How well do first-principles methods describe CaMn2Ge2 (I4/mmm)?

Lattice constant c: calculated: PBE 10.99 Å; PBEsol 10.8 Å | experiment: 10.864 Å (270 K, neutron powder diffraction); 10.88 Å (diffraction)
Volume: calculated: r2SCAN 18.9 Å³/atom; LDA 16.12 Å³/atom; PBE 17.58 Å³/atom; CHGNet 0.3.0 (machine-learned potential) 17.5 Å³/atom; PBEsol 16.79 Å³/atom; MACE-MPA-0 (machine-learned potential) 17.51 Å³/atom | experiment: 18.92 Å³/atom (diffraction)
Lattice constant a: calculated: PBEsol 3.941 Å; PBE 3.995 Å | experiment: 4.153 Å (270 K, neutron powder diffraction)